Computed values

## ZnPt$_2$Sc$_3$ in P4/mmm
MS1 results
volume: 18 Å³ per atom

## rocksalt yttrium monosulfide in Fm$\bar{3}$m
DFT-LDA results
volume: 20 Å³ per atom
experiment: volume = 20.65 Å³/atom (diffraction)

## KScIn2I5Cl in P1
HSE results
volume: 43 Å³ per atom

## YHTe$_2$ in P2$_1$/m
rVV10 results
volume: 30 Å³ per atom

## WNbGe$_2$Si$_2$ in P4mm
MS-PBEl results
volume: 15 Å³ per atom

## InMg$_3$Ba$_2$ in R$\bar{3}$m
r²SCAN results
volume: 33 Å³ per atom

## Zn$_2$MgTe$_3$ in P$\bar{3}$m1
MACE-MPA-0 (machine-learned potential) results
volume: 25 Å³ per atom

## cobalt carbodiimide in P6$_3$/mmc, -3% biaxial strain in the (0001) plane
rMS-RPBEl results
volume: 9 Å³ per atom

## Sn$_2$Pb$_3$S$_4$Se in R3m, +1.6% biaxial strain in the (0001) plane
DFT-LDA results
volume: 25 Å³ per atom

## orthorhombic ruthenium diboride, -0.5% biaxial strain in the (100) plane
r²SCAN+SOC results
volume: 9 Å³ per atom
experiment: unstrained RuB2 (Pmmn): volume = 8.97 Å³/atom (diffraction)

## Sr3Ca3Pt3Ag2Au in C2, +2.4% biaxial strain in the (100) plane
r²SCAN results
volume: 27 Å³ per atom

## Pd3Cu in P4/mmm
EAM (force field) results
volume: 14 Å³ per atom

## Ba3SnS4 in Pmm2, at 2 GPa
HSE12s+SOC results
volume: 30 Å³ per atom

## Cu$_2$WTi$_3$ in P4/mmm
GGA-PBEsol results
volume: 15 Å³ per atom

## KNO3 in R3m
GGA-PBEsol results
volume: 15 Å³ per atom
experiment: volume = 15.53 Å³/atom (298 K, diffraction)

## CdMgO$_2$ in R$\bar{3}$m, -1% biaxial strain in the (0001) plane
HSE results
volume: 11 Å³ per atom

## BeLiAgGeS4 in I-4
CAM-B3LYP+SOC results
volume: 19 Å³ per atom

## ZnRhSc$_2$ in P4/mmm
r²SCAN results
volume: 18 Å³ per atom

## ZnPtHfMg in F$\bar{4}$3m, at 15 GPa
PBEsol+SOC results
volume: 15 Å³ per atom

## InZnTiHf in P4mm
DFT-LDA results
volume: 17 Å³ per atom

## Cd$_3$MgO$_4$ in P$\bar{4}$3m
HISS results
volume: 15 Å³ per atom

## Rb2AuCuSe2 in C2/m
HSE results
volume: 36 Å³ per atom

## Pb$_2$TeI$_2$ in R$\bar{3}$m
DFT-LDA results
volume: 37 Å³ per atom

## Ti3WRu4 in Pmmm
GGA-PBEsol results
volume: 14 Å³ per atom

## scheelite-type yttrium orthovanadate in I4$_1$/a, +1% uniaxial strain along [001]
PET-OMat-S (machine-learned potential) results
volume: 12 Å³ per atom
experiment: unstrained YVO4 (I41/amd): volume = 13.28 Å³/atom (diffraction)

## ω-titanium, -1.2% uniaxial strain along [1-100]
GFN1-xTB (tight binding) results
volume: 18 Å³ per atom
experiment: unstrained Ti (P63/mmc): volume = 17.66 Å³/atom (diffraction)

## RhPdZnAl in P4mm, at 6 GPa
rSCAN results
volume: 13 Å³ per atom

## Ba2Au3Ga in Pmm2
HSE results
volume: 29 Å³ per atom

## Cu$_5$Ag in P4/mmm, -0.75% uniaxial strain along [110]
PET-OMAD-S (machine-learned potential) results
volume: 12 Å³ per atom

## Al$_4$InN$_5$ in R$\bar{3}$m
r²SCAN results
volume: 9 Å³ per atom

## Pt$_2$TiS$_2$Se$_4$ in P3m1, at 2 GPa
HSE06+D3(BJ) results
volume: 19 Å³ per atom

## W$_2$Ti$_3$Si$_2$C$_7$ in R3m
r²SCAN results
volume: 12 Å³ per atom